| crystal | symmetry | system | experiment | theory | cell volume per atom [Å³/atom] |
|---|---|---|---|---|---|
| Ho$_5$Os$_2$Te$_2$ | Cmcm | - | - | DFT (r2SCAN) | 27.6 |
| Lu$_2$Ni$_2$Hg | Cmmm | - | - | DFT (r2SCAN) | 18.7 |
| Zr$_2$PSe$_2$ | P6$_3$mc | - | - | vdW-DF-cx | 21.9 |
| SrThN$_2$ | R$\bar{3}$m | - | - | DFT (r2SCAN) | 18.3 |
| LiNbO3-type ZnTiO3 | R3c | - | - | DFT (r2SCAN) | 10.3 |
| rock-salt ScBi | Fm$\bar{3}$m | without spin polarization | - | DFT (r2SCAN) | 27.1 |
| Ba$_2$GeO$_4$ | I4/mmm | - | - | r²SCAN+U | 14.9 |
| Sc$_3$CoC$_4$ | Immm | - | volume = 11.11 Å³/atom (293 K, diffraction) | r²SCAN+rVV10 | 11.0 |
| Cs$_8$Sm$_7$GaGe$_8$Se$_{32}$ | P1 | - | - | HSEsol | 31.0 |
| MnFe15P64 | C2 | - | - | DFT (r2SCAN) | 14.1 |
| MnNi$_4$ | I4/m | - | - | DFT (r2SCAN) | 11.1 |
| Th$_2$SiCl$_2$ | P$\bar{3}$m1 | - | - | r²SCAN+D4 | 28.4 |
| ZrNi2Al5 | I4/mmm | - | - | DFT (r2SCAN) | 14.4 |
| RuRh | P$\bar{3}$m1 | - | - | DFT (r2SCAN) | 13.6 |
| MgIrGa | Pnma | - | - | DFT (r2SCAN) | 16.4 |
| ZnTiN$_2$ | Pna2$_1$ | - | - | r²SCANh | 11.9 |
| Hf2TcIn | Fm-3m | - | - | r²SCAN+rVV10 | 19.0 |
| Li$_4$Mn$_3$OF$_{11}$ | P1 | - | - | r²SCAN+U | 10.4 |
| La$_2$MgRu$_2$ | C2/c | - | - | DFT (r2SCAN) | 23.3 |
| Nb2B | I4/mcm | - | - | DFT (r2SCAN) | 13.7 |
| Ca$_2$SbH | P4/nmm | - | - | r²SCAN+rVV10 | 22.5 |
| NaCa$_7$Ta$_{32}$O$_{88}$ | P312 | - | - | DFT (r2SCAN) | 12.9 |
| Mn$_3$WS$_6$ | R3 | - | - | DFT (r2SCAN) | 18.8 |
| Pb$_8$Ti$_{15}$GeO$_{48}$ | Cm | - | - | B3LYP | 12.2 |